Simulation summary

When titanium cobalt palladium silicide (Ti₂CoPd₂Si₄) (P3̄m1) (+1.6% uniaxial strain along [11-20]) is calculated with hybrid DFT (HSE06), the atomic volume is 15.3 A^3/atom.
We ran rVV10 on TaW3S7Te (P3m1) and found that its atomic volume is 19.8 A^3/atom.
When hafnium zirconium niobium sulfide (Hf₂ZrNbS₈) (P3m1) (at 8 GPa) is calculated with rev-vdW-DF2, the average DOS within approximately ±0.4 eV of the Fermi level is 0.246 states/eV per atom.
As measured, LuNi5 (P6/mmm) has a volume of 13.39 Å³/atom (diffraction). We ran DFT (PBEsol) on LuNi5 (P6/mmm) and found that its atomic volume is 12.7 A^3/atom.
When Pt₃Mn₄ intermetallic (R3) (at 5 GPa) is calculated with PBEsol+DMFT (remark: not the ground state), the long-time d-shell moment in the paramagnet (maximum over sites) is 3.353 μ_B and the largest equal-time local magnetic moment of any d shell is 3.567 μ_B.
When indium lead magnesium chloride (In₂PbMgCl₆) (R3̄) is calculated with MACE-MPA-0 (machine-learned potential), the lowest optical phonon frequency at Γ (imaginary shown as negative) is 36.21 cm-1.
In experiments on unstrained LaAlO3 (perovskite, R-3c), the band gap is 5.6 eV. When cubic perovskite lanthanum aluminum oxide (+2% biaxial strain in the (001) plane) is calculated with DFT (r2SCAN), the computed E_g^dir is 3.841 eV.
When C₅H₄O₃ (P2₁/c) (at 6 GPa) is calculated with r²SCAN+D4, the computed E_g^dir is 3.441 eV.
When praseodymium orthogallate (PrGaO₃) (Pm3̄m) is calculated with DFT (PBEsol), the formation energy from the elements is -2.62 eV/atom.
When C₆H₂₂Br₄N₂Sn (P1̄) (at 4 GPa) is calculated with rVV10, the electron band mass is 1.07 m₀.
When rock-salt lanthanum monoantimonide (Fm3̄m) is calculated with BLYP, the average DOS within approximately ±0.2 eV of the Fermi level is 0.082 states/eV per atom and the total-energy difference E − E_P4/mmm is -372.5 meV atom⁻¹.
When BeHg2Te2Se (Cm) is calculated with PET-MAD-S 1.6 (machine-learned potential) (remark: without LO-TO splitting), the top zone-centre optical mode is 478 cm-1.
When potassium lanthanum iodide (KLaI₄) (P4/mmm) is calculated with LDA+SOC (remark: without LO-TO splitting), the top zone-centre optical mode is 131 cm-1.
We ran hybrid DFT (HSE06) on Mg₃Y₂LuN₃O₃ (C2/m) (on the lattice of Mg3LuSc2N3O3) and found that its computed E_g^dir is 1.734 eV and its hole effective mass (harmonic mean over directions) is 0.312 m₀.
When TiS₂O₆ (P3̄m1) is calculated with optB88-vdW, the computed E_g^dir is 2.125 eV.
When Ru₉Ni intermetallic (P6̄m2) is calculated with GFN1-xTB (tight binding), the lowest optical phonon frequency at Γ (imaginary shown as negative) is 31.70 cm-1.
We ran LMBJ on SiSn (I-4) and found that its computed bandgap energy is 0.91 eV.
When magnesium iridium zinc oxide (MgIrZn₂O₆) (R3) is calculated with DFT (PBEsol), the average DOS within approximately ±0.2 eV of the Fermi level is 0.618 states/eV per atom.
We ran DFT (r2SCAN) on Hf2Mg2C (R-3m) and found that its atomic volume is 19.8 A^3/atom.
We ran r²SCAN+rVV10 on Ga4Al4Se7S (P3m1) (at 3 GPa) and found that its computed bandgap energy is 1.11 eV.
We ran MACE-MPA-0 (machine-learned potential) on RhCo₅ intermetallic (P6̄2m) and found that its B_0 is 202 GPa.
When TiMn₄In intermetallic (F4̄3m) is calculated with AM05 (remark: doubtful), the average DOS within approximately ±0.2 eV of the Fermi level is 1.535 states/eV per atom, the spin polarization near E_F is -24.26 % and the largest single-site spin moment (m_max) is 2.466 μ_B.
When TiCo intermetallic (Pm3̄m) (-2% biaxial strain in the (110) plane) is calculated with DFT (PBEsol), the net spin moment is 0.32 μ_B/atom.
We ran optB88-vdW on PbTiH4 (R-3m) and found that its atomic volume is 11.2 A^3/atom.